DFT results

With HSE06, we obtain for trigonal GdISi (space group P-3m1, no. 164) a calculated band gap of 0.0 eV.
Calculations on BaGe2P2 (space group P42mc) with HSE06 yield a calculated band gap of 1.2 eV.
Calculations on trigonal MoN6Ti5 (space group P3112, no. 151) with r2SCAN yield a calculated band gap of 0.0 eV.
With HSE06, we obtain for monoclinic I4MnSn (space group C2/m, no. 12) a calculated band gap of 2.6 eV.
Calculations on orthorhombic BaCuS3Y (space group Cmcm, no. 63) with HSE06 yield a calculated band gap of 2.1 eV.
Calculations on orthorhombic AlHf4N2 (space group Cmcm, no. 63) with PBEsol yield a calculated band gap of 0.0 eV.
With HSE06, we obtain for rhombohedral CaGeN (space group R-3m, no. 166) a calculated band gap of 0.1 eV.
With HSE06, we obtain for spinel MgO4Rh2 a calculated band gap of 3.1 eV.
With HSE06, we obtain for monoclinic S2Sn (space group P21/c, no. 14) a calculated band gap of 2.5 eV. In experiments on S2Sn (hexagonal, P-3m1), the band gap is 2.3 eV.
Calculations on layered monoclinic GeS2 with an optimally tuned hybrid with spin-orbit coupling yield a calculated band gap of 4.3 eV. Experiment gives GeS2 (phase not stated) a band gap of 3.4 eV.
Calculations on orthorhombic La5O7S6V3 (space group Pmmn, no. 59) with HSE06 yield a calculated band gap of 0.3 eV.
With HSE06, we obtain for AgAl31O48 (space group R3) a calculated band gap of 2.4 eV.
Calculations on tetragonal CuPd3Sc4 (space group P4/mmm, no. 123) with r2SCAN yield a calculated band gap of 0.0 eV.
Calculations on sulvanite Cu3VS4 (space group P-43m) with DD-r2SCANH with spin-orbit coupling yield a calculated band gap of 2.1 eV. Measurements on it find a band gap of 1.3 eV (infrared absorption edge).
Calculations on orthorhombic Mo4N3 (space group Imm2, no. 44) with r2SCAN yield a calculated band gap of 0.0 eV.
With HSE06, we obtain for CuZnAuSiTeSe2S (space group P21) a calculated band gap of 1.9 eV.
With HSE06, we obtain for cubic As4Ba4Si (space group P-43n, no. 218) a calculated band gap of 1.6 eV.
Calculations on orthorhombic GeNb2O6 (space group Pnma, no. 62) with HSE06 yield a calculated band gap of 2.6 eV.
With HSE06, we obtain for Ga2GeO5 (space group Pnnm) a calculated band gap of 4.5 eV.
Calculations on triclinic N4O8Zr7 (space group P1, no. 1) with r2SCAN yield a calculated band gap of 3.2 eV.
With HSE06, we obtain for Zn3(AsO4)2 (space group P21/c) a calculated band gap of 4.4 eV.
With r2SCAN, we obtain for monoclinic F5SrTb (space group P21/c, no. 14) (remark: 4f levels left out) a calculated band gap of 7.7 eV.
With GW (G0W0 from r2SCAN), we obtain for bixbyite Dy2O3 (remark: 4f levels left out) a calculated band gap of 6.1 eV. In the lab, it shows a band gap of 5.0 eV.
With r2SCAN+U, we obtain for triclinic Mo7O56P16Sn (space group P-1, no. 2) a calculated band gap of 1.5 eV.